{"formula": "MgAuIn", "sg": "F-43m, #216", "case": "compare: mixture", "xc": "DFT (LDA)", "volume V calculated within the local density approximation (LDA) [Å³ per atom]": 21.37, "E_form calculated within the LDA [eV/atom]": -0.444}
{"formula": "NaCaScF6", "sg": "P3, #143", "case": "compare: mixture", "xc": "DFT (LDA)", "volume V calculated within the local density approximation (LDA) [Å³ per atom]": 10.53, "E_form calculated within the LDA [eV/atom]": -3.930}
{"formula": "BaSi2", "sg": "P6/mmm, #191", "case": "compare: structure", "xc": "DFT (LDA)", "volume V calculated within the local density approximation (LDA) [Å³ per atom]": 23.66, "E_form calculated within the LDA [eV/atom]": -0.437, "measured": "volume = 26.87 Å³/atom (diffraction); BaSi2 (Pnma): formation enthalpy = -140 kJ/mol (powder, Knudsen effusion vapour pressures)"}
{"formula": "SrPd2Zn2", "sg": "I4/mmm, #139", "case": "compare: mixture", "xc": "DFT (LDA)", "volume V calculated within the local density approximation (LDA) [Å³ per atom]": 18.69, "E_form calculated within the LDA [eV/atom]": -0.520}
{"formula": "CaCu4P2", "sg": "R-3m, #166", "case": "compare: structure", "xc": "DFT (LDA)", "volume V calculated within the local density approximation (LDA) [Å³ per atom]": 13.86, "E_form calculated within the LDA [eV/atom]": -0.470}
{"formula": "TbMgNiH4", "sg": "P213, #198", "case": "compare: mixture", "xc": "DFT (LDA)", "remark": "4f levels left out", "volume V calculated within the local density approximation (LDA) [Å³ per atom]": 9.88, "E_form calculated within the LDA [eV/atom]": -0.521}
{"formula": "Bi2PtTeSe4", "sg": "P3m1", "case": "compare: mixture", "xc": "DFT (LDA)", "volume V calculated within the local density approximation (LDA) [Å³ per atom]": 25.20, "E_form calculated within the LDA [eV/atom]": -0.348}
{"formula": "Sr2Pd2GeP", "sg": "P-6m2, #187", "case": "compare: mixture", "xc": "DFT (LDA)", "volume V calculated within the local density approximation (LDA) [Å³ per atom]": 21.92, "E_form calculated within the LDA [eV/atom]": -0.888}
{"formula": "CsCl-type CaPd", "case": "compare: elements", "xc": "DFT (LDA)", "volume V calculated within the local density approximation (LDA) [Å³ per atom]": 19.84, "E_form calculated within the LDA [eV/atom]": -0.667}
{"formula": "Bi2SnTe2", "sg": "P-3m1, #164", "case": "compare: elements", "xc": "DFT (LDA)", "volume V calculated within the local density approximation (LDA) [Å³ per atom]": 31.95, "E_form calculated within the LDA [eV/atom]": -0.182}
{"formula": "LiPd2Ag2", "sg": "R-3m, #166", "case": "compare: mixture", "xc": "DFT (LDA)", "volume V calculated within the local density approximation (LDA) [Å³ per atom]": 14.42, "E_form calculated within the LDA [eV/atom]": -0.188}
{"formula": "NiSi4", "sg": "P-3m1, #164", "case": "compare: mixture", "xc": "DFT (LDA)", "volume V calculated within the local density approximation (LDA) [Å³ per atom]": 16.67, "E_form calculated within the LDA [eV/atom]": -0.133}
{"formula": "InBi", "sg": "P4/nmm, #129", "case": "compare: structure", "xc": "DFT (LDA)", "volume V calculated within the local density approximation (LDA) [Å³ per atom]": 28.47, "E_form calculated within the LDA [eV/atom]": -0.008, "measured": "volume = 29.88 Å³/atom (diffraction)"}
{"formula": "Li4MoO5", "sg": "P-1, #2", "case": "compare: structure", "xc": "DFT (LDA)", "volume V calculated within the local density approximation (LDA) [Å³ per atom]": 8.31, "E_form calculated within the LDA [eV/atom]": -2.415, "measured": "volume = 8.91 Å³/atom (diffraction)"}
{"formula": "LiPdF2", "sg": "R-3m, #166", "case": "compare: mixture", "xc": "DFT (LDA)", "volume V calculated within the local density approximation (LDA) [Å³ per atom]": 9.92, "E_form calculated within the LDA [eV/atom]": -2.089}
{"formula": "Mg2PdIn2", "sg": "P4/mmm, #123", "case": "compare: mixture", "xc": "DFT (LDA)", "volume V calculated within the local density approximation (LDA) [Å³ per atom]": 19.39, "E_form calculated within the LDA [eV/atom]": -0.366}